DFT (PBEsol) predicts that Mg2BVO6 in R3 (-4.5% uniaxial strain along [11-20], other dimensions held) has a mean nearest-neighbour distance of 1.628 angstrom, a smallest first-neighbour distance of vanadium of 1.689 angstrom and a maximum first-shell V–neighbour separation r_max of 1.694 angstrom. DFT (PBEsol) predicts that Cs6OCl4 in R-3c, no. 167 (+1% uniaxial strain along [0001]) has an a-axis lattice constant of 13.09 angstrom, a c-axis lattice parameter of 16.68 angstrom, a density ρ of 3.843 g cm⁻³, a mean nearest-neighbour distance of 3.052 angstrom, a smallest first-neighbour distance of chlorine of 3.406 angstrom and a maximum first-shell Cl–neighbour separation r_max of 3.790 angstrom. Experiment gives unstrained Cs6OCl4 (R-3c) a = 13.247, c = 16.58 Å (diffraction). DFT (PBE) gives GaP in R-3m, no. 166 (remark: doubtful: it includes the strain energy of another functional's geometry) an energy difference ΔE with respect to the wurtzite phase of 122.1 meV per atom. rev-vdW-DF2 predicts that ordered W0.5Mo0.5Se1.5Te0.5 in P3m1, no. 156 has a cell volume per atom of 21.7 A^3/atom. DFT (PBE) predicts that Er2MnSi2 in C2/m, no. 12 has a cell volume per atom of 19.1 A^3/atom. DFT (PBE) predicts that spinel CdIn2O4 in Fd-3m, no. 227 (on the lattice of ZnIn2O4) has a bulk modulus of 190 GPa. MACE-MPA-0 (machine-learned potential) predicts that delta-MoN in P63mc, no. 186 (+2% biaxial strain in the (0001) plane, other dimensions held) has a strain energy Es of 16.71 meV per atom and a mean biaxial stress (tension positive) of 12.82 GPa. DFT (PBEsol) gives HfV in Pm-3m (remark: not the ground state) a density of states N(E) averaged over approximately EF ± 0.2 eV of 1.739 states/eV per atom, an avg. Fermi velocity vF of 3.133 10⁵ m/s, a spin polarisation of the electronic states near the Fermi level of -12.77 % and a largest atomic spin magnetic moment of 1.243 μ_B. MACE-MPA-0 (machine-learned potential) gives KSrIn3P4 in P-43m, no. 215 a bulk modulus of 39 GPa. DFT (PBE) gives Fe2OTe in P21/m (on the lattice of Co2OTe) a net magnetic moment μ of 0.00 Bohr magnetons per atom. DFT-LDA gives KNbO3 in Pm-3m, no. 221 a cell volume per atom of 12.4 A^3/atom. In the lab, KNbO3 (P4mm) shows a volume of 12.98 Å³/atom (diffraction). HSE06@PBE predicts that Mg2CdO3 in C2/m, no. 12 (+1.5% biaxial strain in the (100) plane) has a calculated lowest direct band-gap energy E_dir of 3.863 eV. MACE-MPA-0 (machine-learned potential) predicts that ordered BaHg0.5Zn0.5O2 in P4/mmm, no. 123 has a G_Hill of 23.80 GPa, an E_VRH of 62.36 GPa, an elastic stiffness c11 of 102.5 GPa, an elastic stiffness c12 of 48.07 GPa, an elastic stiffness c13 of 27.55 GPa and an elastic stiffness c33 of 87.62 GPa. DFT-LDA gives SnSTe in P3m1 a cell volume per atom of 25.4 A^3/atom. CHGNet 0.3.0 (machine-learned potential) gives K2VPO6 in Fm-3m, no. 225 (at 9 GPa) a cell volume per atom of 9.9 A^3/atom. In the lab, K2VPO6 (P21/c) at ambient pressure shows a volume of 16.20 Å³/atom (296 K, diffraction). DFT (PBEsol) gives Au2CuIn3Sn6 in P3m1, no. 156 (-0.8% biaxial strain in the (0001) plane) a cell volume per atom of 24.2 A^3/atom. DFT (PBE) gives ScPb2BiO6 in Fm-3m a me* of 0.45 m_0. r2SCAN+D4 predicts that In in Pm-3m has a cell volume per atom of 27.9 A^3/atom. As measured, In (I4/mmm) has a volume of 25.49 Å³/atom (diffraction). DFT (PBE) predicts that MoSnPt2S8 in C2/m, no. 12 has a ⟨d⟩ from the Mo site to its 6 NNs of 2.457 angstrom. revPBE predicts that CdTiH3F3 in Pmmm, no. 47 has a net magnetic moment μ of 0.05 Bohr magnetons per atom. PET-OMat-S (machine-learned potential) gives MoMnB4 in Pmmm, no. 47 a cell volume per atom of 8.3 A^3/atom. DFT (PBE) predicts that Zn2HfSnO6 in R3, no. 146 (+1.6% biaxial strain in the (11-20) plane, other dimensions held) has a strain energy Es of 6.875 meV per atom and a mean biaxial stress (tension positive) of 5.542 GPa. DFT (PBE) gives ordered Sc0.25Al0.25Ga0.5N in R3m, no. 160 (+1.6% biaxial strain in the (0001) plane, other dimensions held) an ε(0) of 86.6. DFT-LDA predicts that WTi3Si4 in Pm has a density of states N(E) averaged over approximately EF ± 0.2 eV of 0.594 states/eV per atom.